{"formula": "Na2AuBr", "sg": "Fm-3m", "xc": "HSEsol", "average electron effective mass [m_e]": 0.24}
{"formula": "Ti6HfAl", "sg": "P-6m2", "xc": "DFT (LDA)", "density of states within about 0.4 eV of the Fermi energy [states/eV per atom]": 1.094}
{"formula": "magnesium beryllium oxide MgBe3O4", "sg": "Cm, no. 8", "xc": "DFT-PBEsol", "remark": "doubtful", "hole conductivity effective mass (directional harmonic mean) [m_e]": 1.642}
{"formula": "magnesium cadmium zinc sulfide MgCdZnS3", "sg": "R3m, no. 160", "xc": "PET-OMAD-S (machine-learned potential)", "bulk modulus B0 [GPa]": 62}
{"formula": "Ga3BP4", "sg": "R3m, no. 160", "case": "-2% [0001] uniaxial strain", "xc": "DFT-r2SCAN", "frequency of the lowest Γ-point optical mode (negative values denote imaginary frequencies) [cm-1]": 71.69}
{"formula": "MgZn3F8", "sg": "Immm", "xc": "WC", "remark": "doubtful: it includes the strain energy of another functional's geometry", "enthalpy of formation [eV atom⁻¹]": -2.59}
{"formula": "Ba4SbI5", "sg": "C2/m, no. 12", "xc": "PET-OMat-S (machine-learned potential)", "enthalpy of formation [eV atom⁻¹]": -1.74}
{"formula": "cesium iridium oxide CsIrO2", "sg": "P-3m1, no. 164", "xc": "DFT-HSE06", "average electron effective mass [m_e]": 0.46}
{"formula": "3R-TaSe2", "xc": "vdW-DF-cx", "frequency of the lowest Γ-point optical mode (negative values denote imaginary frequencies) [cm-1]": 139.2}
{"formula": "titanium tantalum silicide TiTaSi2", "sg": "P2/m, no. 10", "xc": "DFT-PBEsol", "frequency of the lowest Γ-point optical mode (negative values denote imaginary frequencies) [cm-1]": -66.71}
{"formula": "AlBN2", "sg": "P3m1, no. 156", "case": "(0001) in-plane biaxial strain of -1%", "xc": "DFT-HSE06", "calculated lowest direct band-gap energy E_dir [eV]": 6.696}
{"formula": "Cs2WO2S2", "sg": "C2/c", "case": "-2.25% biaxial strain in the (001) plane, other dimensions held", "xc": "DFT-PBEsol", "remark": "without LO-TO splitting", "top zone-centre optical mode [cm-1]": 892}
{"formula": "V-Nb compound V3Nb", "sg": "P4/mmm, no. 123", "xc": "DFT-r2SCAN", "atomic volume [Å³ per atom]": 14.5}
{"formula": "BiSb3Ge2O10", "sg": "P1", "xc": "DFT-r2SCAN", "static dielectric constant ε0": 22.0}
{"formula": "CaIn2SiGe", "sg": "C2/m, no. 12", "xc": "vdW-DF3-opt2", "density of states within about 0.2 eV of the Fermi energy [states/eV per atom]": 0.149}
{"formula": "Ti2MoWS2Te6", "sg": "Cm, no. 8", "xc": "SCAN+rVV10", "remark": "doubtful: it includes the strain energy of another functional's geometry", "energy relative to the composition-weighted average of TiMoSTe3 and TiWSTe3 in their P3m1 forms [meV per atom]": -0.743}
{"formula": "cesium lithium gallium chloride Cs2LiGaCl6", "sg": "Fm-3m, no. 225", "case": "at 1 gigapascals", "xc": "DFT-r2SCAN", "frequency of the lowest Γ-point optical mode (negative values denote imaginary frequencies) [cm-1]": 62.98, "mean electronic dielectric constant ε∞": 3.077, "static refractive index n(0) averaged over directions": 1.754, "double refraction (ne − no)": 0.000}
{"formula": "Zr-Rh-Al-Sn compound Zr3RhAl3Sn2", "sg": "P-62m, no. 189", "xc": "PET-OMat-S (machine-learned potential)", "remark": "without LO-TO splitting", "top zone-centre optical mode [cm-1]": 328}
{"formula": "Sr-Pd compound Sr2Pd", "sg": "I4/mmm, no. 139", "xc": "DFT-PBEsol", "atomic volume [Å³ per atom]": 33.0}
{"formula": "scandium indium nitride ScInN2", "sg": "Pmmn, no. 59", "xc": "PET-OMAD-S (machine-learned potential)", "atomic volume [Å³ per atom]": 11.8}
{"formula": "copper nickel tin antimonide Cu4Ni2Sn3Sb3", "sg": "R32, no. 155", "case": "(11-20) in-plane biaxial strain of +2%", "xc": "PET-OMat-S (machine-learned potential)", "ΔE vs. the undeformed cell [meV per atom]": 5.051, "direction-averaged in-plane stress σip (positive for tension) [GPa]": 2.211}
{"formula": "cadmium magnesium oxide CdMg4O5", "sg": "I-4m2, no. 119", "case": "shear strain of +4.5% between the [001] and [100] directions", "xc": "DFT-r2SCAN", "remark": "without LO-TO splitting", "top zone-centre optical mode [cm-1]": 658}
{"formula": "Fe-Ni compound FeNi7", "sg": "Fm-3m, no. 225", "xc": "r2SCAN+rVV10", "net spin moment [μB per atom]": 1.02}
{"formula": "Ba4SbSe2Br", "sg": "I4/mmm, no. 139", "xc": "DFT-HSE06", "hole conductivity effective mass (directional harmonic mean) [m_e]": 0.364}
{"formula": "Sr3PdAs4", "sg": "Immm", "case": "+2.4% biaxial strain in the (001) plane, other dimensions held", "xc": "DFT-PBEsol", "calculated energy gap [eV]": 0.00}
{"formula": "LuYO4", "sg": "Cm", "xc": "revTPSS", "enthalpy of formation [eV atom⁻¹]": -3.03}
{"formula": "magnesium zinc selenide Mg4ZnSe5", "sg": "I-4m2, no. 119", "xc": "DFT-PBEsol", "atomic volume [Å³ per atom]": 25.4}
{"formula": "strontium silver telluride SrAg2Te2", "sg": "I4/mmm, no. 139", "xc": "DFT-PBEsol", "atomic volume [Å³ per atom]": 26.5}
{"formula": "nickel platinum germanide NiPtGe", "sg": "F-43m, no. 216", "case": "lattice fixed to that of PdPtGe", "xc": "DFT-r2SCAN", "⟨dNN⟩ [Å]": 2.523, "average Ni-site bond length (4 nearest neighbors) [Å]": 2.523}
{"formula": "Hf-Sc-Ru compound HfSc2Ru3", "sg": "P4/mmm, no. 123", "xc": "DFT-r2SCAN", "remark": "doubtful", "ab-plane electron-phonon resistivity at 300 K [micro-ohm cm]": 5.589, "EPC constant λ": 0.222}
{"formula": "γ′-Ni3Al", "sg": "Pm-3m, no. 221", "case": "ε = +2% along [001], all other strain components zero", "xc": "vdW-DF2", "density of states within about 0.2 eV of the Fermi energy [states/eV per atom]": 0.969, "average vF [10⁵ m/s]": 2.291, "near-EF spin polarization [%]": -45.80, "maximum local spin moment [μB]": 0.251, "ΔE vs. the undeformed cell [meV per atom]": 2.825, "uniaxial tensile stress (negative in compression) [GPa]": 3.792, "experiment": "unstrained Ni3Al (cubic Cu3Au type (L1_2), Pm-3m): ordered moment = 0.075 μB (for Ni, magnetisation)"}
{"formula": "RbKCaH4", "sg": "I4mm", "xc": "HISS+SOC", "calculated energy gap [eV]": 4.99}